{"compound": "cubic Cl1 O4 Tl1", "space_group": "F-43m", "system": "under biaxial strain of -1.5% in the (001) plane", "method": "DFT-PBE", "V/N [Å3/atom]": 19.5, "measured": "unstrained Cl1 O4 Tl1 (F-43m): volume 18.36 Å³/atom (diffraction)"}
{"compound": "ZnCdAl", "space_group": "P4mm", "system": "-2% uniaxial strain along [110]", "method": "PBE+D3(BJ)", "V/N [Å3/atom]": 18.1}
{"compound": "rhombohedral Al1 As6 Ga5", "space_group": "R3", "method": "DFT-PBE", "V/N [Å3/atom]": 23.7}
{"compound": "trigonal ordered AlP0.25As0.75", "space_group": "P3m1", "method": "SevenNet-0 (machine-learned potential)", "V/N [Å3/atom]": 22.9}
{"compound": "trigonal Al3 As2 P1", "space_group": "P3m1", "system": "under an applied pressure of 3 GPa", "method": "r2SCAN+D3(BJ)", "V/N [Å3/atom]": 21.1}
{"compound": "cubic Au1 Cs2 H6 Pt1", "space_group": "Fm-3m", "method": "PW91", "V/N [Å3/atom]": 16.5}
{"compound": "tetragonal Ge1 O2", "space_group": "I-4m2", "system": "under biaxial strain of +2% in the (100) plane", "method": "DFT (LDA)", "V/N [Å3/atom]": 16.6, "measured": "unstrained Ge1 O2 (P42/mnm): volume 9.23 Å³/atom (diffraction)"}
{"compound": "tetragonal Bi2 O2 Se1", "space_group": "I4/mmm", "method": "DFT-PBEsol", "V/N [Å3/atom]": 18.2, "measured": "volume 18.49 Å³/atom (diffraction)"}
{"compound": "rhombohedral Hg1 Se1 Te1 Zn1", "space_group": "R3m", "method": "RPBE", "V/N [Å3/atom]": 31.2}
{"compound": "rhombohedral KO3I", "method": "MACE-MPA-0 (machine-learned potential)", "V/N [Å3/atom]": 19.2, "measured": "KO3I (P1): volume 17.76 Å³/atom (diffraction)"}
{"compound": "trigonal Al1 Ga2 P3", "space_group": "P3m1", "method": "GFN1-xTB (tight binding)", "V/N [Å3/atom]": 22.1}
{"compound": "pyrite-type SiAs2", "method": "PET-OMAD-S (machine-learned potential)", "V/N [Å3/atom]": 18.3, "measured": "volume 18.21 Å³/atom (diffraction)"}